{"formula": "hexagonal MnSe (manganese selenide)", "sg": "P6_3/mmc, No. 194", "xc": "LDA", "volume [Å³ per atom]": 15.1, "experimental value": "MnSe (P63mc): volume = 24.70 Å³/atom (diffraction)"}
{"formula": "hexagonal ZrN (zirconium nitride)", "sg": "P6_3/mmc, No. 194", "xc": "LDA", "volume [Å³ per atom]": 11.5, "experimental value": "ZrN (Fm-3m): volume = 11.99 Å³/atom (diffraction)"}
{"formula": "SrCaTi2O6", "sg": "P4/mmm", "case": "at 8 GPa", "xc": "rigid-ion Morse (force field)", "volume [Å³ per atom]": 11.3}
{"formula": "trigonal ordered In0.25Ga0.75Sb", "sg": "P3m1, No. 156", "case": "+3% biaxial strain in the (0001) plane", "xc": "PET-OMat-S (machine-learned potential)", "volume [Å³ per atom]": 33.2}
{"formula": "HfZrO4", "sg": "P-4m2", "case": "-0.8% uniaxial strain along [110]", "xc": "PBE", "volume [Å³ per atom]": 11.3}
{"formula": "zinc-blende ZnS", "sg": "F-43m, No. 216", "xc": "MACE-MPA-0 (machine-learned potential)", "volume [Å³ per atom]": 20.2, "experimental value": "volume = 19.84 Å³/atom (diffraction)"}
{"formula": "MgTe", "sg": "F-43m", "xc": "r²SCAN", "volume [Å³ per atom]": 33.7, "experimental value": "MgTe (P63mc): volume = 32.42 Å³/atom (diffraction)"}
{"formula": "orthorhombic Hf2 Ni3 Si4", "sg": "Cmce, No. 64", "case": "+1% biaxial strain in the (001) plane", "xc": "PBEsol", "volume [Å³ per atom]": 13.3}
{"formula": "trigonal ordered Cd0.5Mg0.5Se", "sg": "P3m1, No. 156", "xc": "PBE", "volume [Å³ per atom]": 28.4}
{"formula": "orthorhombic Bi1 Nb1 O6 Sr2", "sg": "Pmm2, No. 25", "xc": "MACE-MPA-0 (machine-learned potential)", "volume [Å³ per atom]": 17.5}
{"formula": "hexagonal Ag1 Na2 Sn1", "sg": "P6_3/mmc, No. 194", "case": "+0.75% uniaxial strain along [0001]", "xc": "PBE+D3(BJ)", "volume [Å³ per atom]": 25.4}
{"formula": "orthorhombic Cu2 Ni1 Sn1", "sg": "Amm2, No. 38", "case": "-1% biaxial strain in the (001) plane", "xc": "PBEsol", "volume [Å³ per atom]": 13.2, "experimental value": "unstrained Cu2 Ni1 Sn1 (Fm-3m): volume = 13.26 Å³/atom (diffraction)"}
{"formula": "tetragonal La2 Pb1 S4", "sg": "I-42d, No. 122", "case": "-3% uniaxial strain along [110]", "xc": "PBE", "volume [Å³ per atom]": 24.3}
{"formula": "HfZr3S8", "sg": "Cmmm", "xc": "PET-OMat-S (machine-learned potential)", "remark": "doubtful: it relaxed to a cell whose proportions differ from the given one's by over 8%", "volume [Å³ per atom]": 20.4}
{"formula": "cubic MnTi2O4", "case": "+1.5% uniaxial strain along [110]", "xc": "CHGNet 0.3.0 (machine-learned potential)", "volume [Å³ per atom]": 11.6}
{"formula": "YPbAsI2", "sg": "P-6m2", "xc": "optB88-vdW", "volume [Å³ per atom]": 45.2}
{"formula": "tetragonal Nb3 O9 Pb2 Sn1", "sg": "P4/mmm, No. 123", "xc": "PBE", "volume [Å³ per atom]": 13.5}
{"formula": "Sc3In2N5", "sg": "I4/mmm", "case": "-2% biaxial strain in the (001) plane", "xc": "PBEsol", "volume [Å³ per atom]": 11.5}
{"formula": "monoclinic Au1 In1 O3", "sg": "C2/c, No. 15", "case": "-3% biaxial strain in the (010) plane", "xc": "PET-MAD-S 1.6 (machine-learned potential)", "volume [Å³ per atom]": 12.8}
{"formula": "rhombohedral C2 Sn1 Ti1", "sg": "R-3m, No. 166", "case": "-1.2% biaxial strain in the (0001) plane", "xc": "PBE", "volume [Å³ per atom]": 11.9}
{"formula": "tetragonal Cr1 Sb5 Zr10", "sg": "I422, No. 97", "xc": "PBE", "volume [Å³ per atom]": 21.8}
{"formula": "stannite CZTSe", "case": "+0.8% uniaxial strain along [100]", "xc": "r²SCAN", "volume [Å³ per atom]": 23.2, "experimental value": "unstrained Cu2ZnSnSe4 (I-42m): volume = 22.93 Å³/atom (diffraction)"}
{"formula": "hexagonal N1 Zr3", "sg": "P6_322, No. 182", "xc": "LDA", "volume [Å³ per atom]": 17.4}
{"formula": "Pb2NbSnO6", "sg": "P4mm", "xc": "r²SCAN", "volume [Å³ per atom]": 14.5}